Simulation summary

Sr-Ag-Al compound SrAg₃Al₂ [P6/mmm, hexagonal], La substitutional on Sr, 16.7% La-doped by HSE06 -> density of states within about 0.4 eV of the Fermi level 0.407 states/eV per atom
BaAgSbSe3 [P21/m], (010) surface, 8.5 Å film by HISS+SOC -> ionization energy 4.97 eV
CrRu3 [Imm2], (100) surface, 4.0 Å film by HISS -> computed band gap 0.00 eV
CoSb₂O₃Br₂, Pb substitutional on Sb in a sheet, 12.5% Pb-doped by r2SCAN (remark: not the ground state; doubtful) -> work function 5.89 eV
SrPd₂SnAs (strontium palladium tin arsenide) [Fmm2, orthorhombic] by PBEsol+DMFT -> largest lasting moment of a d shell in the paramagnet 0.015 μB, largest instantaneous moment of a d shell 0.670 μB, mass enhancement of the quasiparticles 1.013
ScSnO₂ (scandium tin oxide) [R3̄m, rhombohedral], neutral Sc vacancy, 28-atom cell, chemical potentials of the pure elements by HSE06 (remark: doubtful: it includes the strain energy of another functional's geometry) -> formation energy 9.00 eV
W₂MoVS₈ (tungsten molybdenum vanadium sulfide) [Imm2, orthorhombic] by r2SCAN+D3(BJ) -> lattice constant a 3.170 Å, lattice constant b 24.32 Å, lattice constant c 5.495 Å
Hf-Ta-Ir compound HfTa₄Ir₅ [P4/mmm, tetragonal], (110) surface plane, slab thickness = 4.1 Å by HSEsol (remark: doubtful: it includes the strain energy of another functional's geometry) -> surface energy 3.01 J/m²
Y4PtSe2S [P2/m], La substituting for Y (next to 2 Pt, 1 S and 3 Se), 1 in 16 by PET-OMAD-S (machine-learned potential) -> substitution energy -0.01 eV
In5Ga3As8 [P3m1], Fe substituting for Ga, 1 in 6 by PBEsol (remark: doubtful: the moment doesn't fit the electron count, so bands are partly filled on this k-mesh) -> computed gap between filled and empty levels 0.000 eV
Ca-Zn-Al-Sn compound Ca₃ZnAl₃Sn₂ [P6̄2m, hexagonal] by r2SCAN -> formation energy -0.46 eV per atom
InBiS₂ (indium bismuth sulfide) [C2/m, monoclinic], (010) surface plane, slab thickness = 9.3 Å by r2SCAN+SOC (remark: doubtful: the gap is so narrow that the bands may be crossed or inverted) -> computed band gap 0.09 eV
TaWN2 [Cmc21], Bi substituting for Ta, 1 in 8 by r2SCAN -> density of states within about 0.4 eV of the Fermi level 0.351 states/eV per atom
La2C2N4O [C2/c], P substituting for O, 1 in 6 by r2SCAN -> net spin moment of the cell 1 μB, largest spin moment on one atom 0.530 μB
Cd₅S₂SeTe₂ [Cm, monoclinic], neutral S vacancy (site 1 of 2), 30-atom cell, chemical potentials of the pure elements by PET-MAD-S 1.6+D3(BJ) (machine-learned potential) -> formation energy 3.12 eV
YAlN2 [Pna21] by r2SCAN -> hole mass (harmonic mean over directions) 1.106 m_e
Ni₆SiSb [P4/mmm, tetragonal], Bi substitutional on Si, 1 of 4 replaced by HSE06 -> density of states within about 0.4 eV of the Fermi level 0.392 states/eV per atom
Pd-Zn compound PdZn₈ [I4/mmm, tetragonal], neutral interstitial H atom, in the zinc-rich limit, using a cell of 27 atoms by GAM (remark: doubtful: it includes the strain energy of another functional's geometry) -> formation energy 1.54 eV
Ca2Ag [I4/mmm], (100) surface, 3.7 Å film by HISS -> computed band gap 0.00 eV
SnS₂ (tin sulfide) [I4₁/amd, tetragonal], Pb substitutional on Sn, 1 of 8 replaced by vdW-DF3-opt2 -> substitution energy 1.30 eV
AlB2-type WB₂ by WC -> volume 8.7 Å³ per atom; vs measured: volume 8.03 Å³/atom (diffraction)
Ge₄SSe₃ [Pc, monoclinic], Cl substitutional on Se (site 2 of 3), 1 of 12 replaced by HSE06 -> computed widest gap near the Fermi level 1.015 eV, computed gap between filled and empty levels 0.000 eV; vs measured: GeS0.25Se0.75 (alloy, Pnma): band gap 1.27 eV (nanostructure, diffuse reflectance)
Sc2Ag3 [I4/mmm], (110) surface, 7.4 Å film by PBEsol -> computed band gap 0.00 eV
Mg₂GeSe₄ [I4̄2m, tetragonal] by HSE06 -> formation energy -0.93 eV per atom
Rb2MgFeH6 [P-3m1] by SG4 -> elastic constant C44 6.77 GPa, Poisson's ratio (Hill average) 0.236, longitudinal speed of sound in a polycrystal 3.705 km/s, transverse speed of sound in a polycrystal 2.176 km/s, elastic Debye temperature 292.9 K
Ta₂O₅ (tantalum oxide) [Pmmn, orthorhombic], Cr substitutional on Ta, 25% Cr-doped by r2SCAN (remark: doubtful: differences from other cells or methods may come from unequal k-meshes, smearings or other settings) -> largest spin moment on one atom 0.893 μB
uraninite (UO₂) by PBEsol+U+SOC -> largest spin moment on one atom 1.599 μB, largest orbital moment on one atom, in size 1.748 μB; vs measured: ordered moment 1.74 μB (fluorite, for U, 5 K)
Au4Cu4In [I4/m], (100) surface, 4.0 Å film by HISS (remark: doubtful) -> work function 4.78 eV
FeCoPd2As2 [P-4m2] by BLYP -> magnetic moment 0.15 μB per atom
Co-Pt-Ni-Al compound CoPtNi₃Al₃ [P4mm, tetragonal], (110) surface plane, slab thickness = 8.0 Å by HSE06 -> density of states within about 0.2 eV of the Fermi level 0.349 states/eV per atom
Sr₄Cu₄Sc₃AlN₄ [I4mm, tetragonal] by PBEsol -> longitudinal speed of sound in a polycrystal 4.483 km/s, transverse speed of sound in a polycrystal 1.947 km/s, elastic Debye temperature 247.1 K
Sn₂S₃Se [P3m1, trigonal], As substitutional on S (site 4 of 6), 1 of 18 replaced by LDA -> computed gap between filled and empty levels 0.000 eV